With HISS, we obtain for Ti<sub>6</sub>CuRhPt<sub>4</sub> [Fmmm, orthorhombic] a calculated band-gap energy of 0.0 eV.

In experiments on ScCu (Pm-3m), the volume is 17.26 Å³/atom (diffraction). Calculations on B2 ScCu [Pm-3m, cubic] with SCAN yield an average volume per atom of 17 Å3/atom.

With rMS-RPBEl, we obtain for tetragonal diplatinum silicide a DOS within ~0.2 eV of E<sub>F</sub> of 0.248 states/eV per atom and an avg. Fermi velocity v<sub>F</sub> of 10.44 10⁵ m/s.

Calculations on V<sub>2</sub>Al [I4/mmm, tetragonal] (in the Nb<sub>2</sub>Al lattice) with HSE06 yield a DOS within ~0.2 eV of E<sub>F</sub> of 0.647 states/eV per atom, an avg. Fermi velocity v<sub>F</sub> of 3.892 10⁵ m/s, a Hill-averaged shear modulus G<sub>H</sub> of 52.16 GPa, a polycrystalline Young's modulus (Hill) of 117.0 GPa, a stiffness matrix element C11 of 91.48 GPa and a stiffness matrix element C12 of 23.39 GPa.